Neutral Vac(Mg) (site 1 of 3) in Mg3Zn4O7 (R3m, no. 160) (42-atom cell, from the pure elements) was studied in PBE, where its defect formation energy equals 8.11 eV.
Within PBEsol, neutral Sb(i) in rosiaite-type SrSb2O6 (27-atom cell, from the pure elements) (remark: doubtful: it includes the strain energy of another functional's geometry) is found to have a defect formation energy of 3.10 eV.
Within SevenNet-0 (machine-learned potential), rocksalt ScS is found to have a volume of 17.8 Å³ per atom. When ScS (Fm-3m) is measured, the volume is 17.23 Å³/atom (diffraction).
PbBr2 (R-3m, no. 166) was studied in HSE06@PBE, where its theoretical smallest direct gap equals 3.346 eV. Experiment gives PbBr2 (Pnma) a band gap of 4.23 eV (from exciton spectrum).
Within WC, a (11-20)-oriented surface of α-LiGaO2 (R-3m, no. 166) (8.7 Å film) is found to have an ionization potential of 6.00 eV.
Sn substituting for Sb in Na3SbO4 (P-43n) (1 in 4) was studied in r2SCAN, where its theoretical widest gap near the Fermi level equals 2.812 eV and its theoretical gap between filled and empty levels equals 0.000 eV.
A (0 1 0)-oriented surface of Sr2PbO4-type Cd2SnO4 (14.9 Å film) was studied in PBE, where its electron affinity equals 5.25 eV.
Within r2SCAN, B substituting for Si in Mg2SnSiO6 (R3) (1 in 4) is found to have a substitution energy of 4.40 eV.
A (1 0 0)-oriented surface of trirutile CoSb2O6 (4.7 Å film) was studied in PBEsol, where its density of states within about 0.2 eV of the Fermi level equals 0.375 states/eV per atom, its spin polarisation near the Fermi level equals -76.15 % and its largest spin moment on one atom equals 2.556 μB.
Within HSE06@PBE, a (11-20)-oriented surface of ordered Mg0.25Hg0.25Zn0.5S (P3m1, no. 156) (7.8 Å film) is found to have a theoretical band gap of 2.98 eV.
Within PET-OMAD-S (machine-learned potential), neutral C(i) in Zr2Al (I4/mcm, no. 140) (under -0.8% of biaxial strain in the (001) plane, 24-atom cell, Zr-rich) is found to have a defect formation energy of -0.49 eV.
The (110) surface of PbGe (F-43m) (4.6 Å film) was studied in AM05, where its ionization potential equals 4.23 eV.